## cotunnite-type PbBr<sub>2</sub> (Pnma), structure relaxed with r2SCAN+rVV10
DD-RSH-CAM with spin-orbit coupling results
calculated band gap: 4.05 eV
measured: optical gap = 3.93 eV (8 K, two-photon excitation spectroscopy)

## orthorhombic CaCl<sub>2</sub> (Pnnm)
HSE06+D3 results
formation energy: -2.72 eV/atom
measured: formation enthalpy = -795.8 kJ/mol (hydrophilite, 298.15 K)

## rock salt NaBr (Fm-3m)
HSE06 results
highest phonon at Γ with LO-TO splitting: 201 cm⁻¹
LO phonon at Γ: 201 cm⁻¹
measured: zone-centre LO phonon = 209 cm⁻¹ (infrared reflectivity oscillator fit)

## BaNd<sub>2</sub>Ti<sub>3</sub>O<sub>10</sub> (P2<sub>1</sub>/m)
PBE0 results
remark: it relaxed far from the starting structure; 4f levels left out
calculated band gap: 4.76 eV

## Cu<sub>2</sub>CoSnS<sub>4</sub> (I-42m)
RPBE results
formation energy: -0.28 eV/atom

## Li<sub>3</sub>Al<sub>2</sub> (R-3m)
PBE+D3 results
formation energy: -0.21 eV/atom

## B1 RbCl
PBE results
lattice constant a: 6.700 Å
measured: a = 6.581 Å (NaCl structure, 300 K)

## Heusler Mn2VGa (Fm-3m)
PBEsol results
formation energy: -0.22 eV/atom

## BiPS4 (Ibca)
HSE06 results
calculated least direct gap: 2.47 eV

## chernovite (YAsO<sub>4</sub>)
r²SCAN+D4 results
formation energy: -2.67 eV/atom

## rock-salt CaO (Fm-3m)
PBEsol results
volume: 13.6 Å³/atom
measured: volume = 13.92 Å³/atom (298 K, diffraction)

## bytízite (Cu<sub>3</sub>SbSe<sub>3</sub>)
RPBE results
lattice constant a: 8.181 Å
lattice constant b: 10.722 Å
lattice constant c: 7.132 Å
measured: a = 7.981, b = 10.604, c = 6.834 Å (powder, X-ray diffraction, on the paper's own axes)

## Ba<sub>2</sub>V<sub>4</sub>Te<sub>3</sub>O<sub>18</sub> (C2/c)
optB88-vdW results
lattice constant a: 20.003 Å
lattice constant b: 5.581 Å
lattice constant c: 14.793 Å
cell angle β: 98.93 degrees

## buetschliite (K<sub>2</sub>Ca(CO<sub>3</sub>)<sub>2</sub>)
vdW-DF-cx results
formation energy: -2.12 eV/atom

## pyrite-type RuO<sub>2</sub>
LAK results
formation energy: -1.26 eV/atom
measured: RuO2 (P42/mnm): formation enthalpy = -72.8 kcal/mol, or -1.05 eV/atom (298 K)

## alpha-SnSe, structure relaxed with r2SCAN+rVV10
G₀W₀@HSE06 results
calculated band gap: 1.36 eV
measured: band gap = 0.9 eV (orthorhombic GeS type)

## Pb<sub>2</sub>MnO<sub>4</sub> (P-42<sub>1</sub>c)
revPBE results
lattice constant a: 13.251 Å
lattice constant c: 5.241 Å
measured: a = 12.773, c = 5.142 Å (diffraction)

## FeB-type YNi (Pnma)
PET-OMATPES (a learned potential that was trained on r²SCAN), at its own relaxed structure and not DFT's results
formation energy: -0.38 eV/atom

## Na2O (Fm-3m)
rev-vdW-DF2 results
formation energy: -1.33 eV/atom
measured: formation enthalpy = -414.22 kJ/mol (298.15 K)

## Ta2NiS5 (Cmcm)
r²SCAN results
cohesive energy: 5.45 eV per atom

## Hf<sub>2</sub>SnC MAX phase
B3LYP results
lattice constant a: 3.371 Å
lattice constant c: 14.551 Å
measured: a = 3.32, c = 14.388 Å

## Heusler Ru<sub>2</sub>TiSn
vdW-DF-cx results
lattice constant a: 6.230 Å

## AlB2-type ErSi<sub>2</sub>
vdW-DF2 results
formation energy: -0.18 eV/atom

## CrOCl (Pmmn)
PBE results
remark: in its own antiferromagnetic order
net magnetic moment: 0.00 μB/atom